Within r²SCAN, CaCl6Rh (space group #148) is found to have an electronic DOS in a window of about ±0.2 eV centered on the Fermi energy of 0.808 states/eV per atom.

Within PBEsol, BCo2 (space group #140) (-1.2% (001) biaxial strain) is found to have an electronic DOS in a window of about ±0.2 eV centered on the Fermi energy of 0.995 states/eV per atom, a spin polarisation near the Fermi level of -48.97 %, a maximum site-projected spin moment of 0.917 Bohr magnetons, a MAE per atom (> 0 for easy axis) of 0.009 meV per atom, a uniaxial magnetocrystalline anisotropy constant Ku (positive for easy axis) of 0.166 MJ/m³ and an atomic orbital magnetic moment (most magnetic element) of 0.032 Bohr magnetons. Experiment gives unstrained BCo2 (tetragonal CuAl2-type, I4/mcm) an ordered moment of 0.8 μB (for Co).

Mo2S2Se4Ti (space group #156) (ε_[1-100] = -1%, uniaxial) was studied in HSE06+D3(BJ), where its electronic DOS in a window of about ±0.2 eV centered on the Fermi energy equals 0.119 states/eV per atom.

FeSe5TeV2 (space group #8) was studied in r2SCAN+rVV10 (remark: doubtful), where its electronic DOS in a window of about ±0.2 eV centered on the Fermi energy equals 0.295 states/eV per atom, its spin polarisation near the Fermi level equals -41.92 % and its maximum site-projected spin moment equals 2.827 Bohr magnetons.

CoIr2Mo (space group #40) (ε_[100] = +3%, uniaxial) was studied in TM, where its electronic DOS in a window of about ±0.2 eV centered on the Fermi energy equals 0.647 states/eV per atom, its spin polarisation near the Fermi level equals 6.16 % and its maximum site-projected spin moment equals 1.172 Bohr magnetons.

Within SOGGA, MnNbO6Sr2 (space group #225) (relaxed from Fm-3m) is found to have an electronic DOS in a window of about ±0.2 eV centered on the Fermi energy of 0.201 states/eV per atom, a spin polarisation near the Fermi level of -92.56 % and a maximum site-projected spin moment of 1.957 Bohr magnetons.

Co2PdPt (space group #123) was studied in LDA, where its electronic DOS in a window of about ±0.2 eV centered on the Fermi energy equals 1.165 states/eV per atom, its spin polarisation near the Fermi level equals -66.44 %, its polycrystalline shear modulus in the Voigt-Reuss-Hill approximation equals 123.4 GPa, its E_VRH equals 318.4 GPa, its stiffness matrix element C11 equals 468.8 GPa and its stiffness matrix element C12 equals 116.9 GPa.

Within HSEsol, AgHf3Mn2 (space group #123) (pressurized to 10 GPa) is found to have an electronic DOS in a window of about ±0.2 eV centered on the Fermi energy of 0.359 states/eV per atom.